Computed values

With DFT (r2SCAN), we obtain for A15 V3Ga (Pm-3n) an energy of formation of -0.25 eV per atom.
With SCAN, we obtain for BaMnO₃ (barium manganese trioxide) (P6₃mc) a spin moment of Mn of 2.31 μB. In experiments on BaMnO3 (hexagonal, P63/mmc), the ordered moment is 3 μB (for Mn, 1.8 K).
With AM05, we obtain for AlB2-type CrB2 (P6/mmm) a spin moment of Cr of 0.86 μB. When CrB2 (P6/mmm) is measured, the ordered moment is 0.5 μB (for Cr, in a cycloidal order, by neutron scattering, on a very thin sample).
Calculations on inyoite (CaB₃O₃(OH)₅·4H₂O) with PBE0 yield a lattice constant a of 8.401 Å, a lattice constant b of 12.188 Å, a lattice constant c of 10.641 Å and a cell angle β of 113.99 degrees.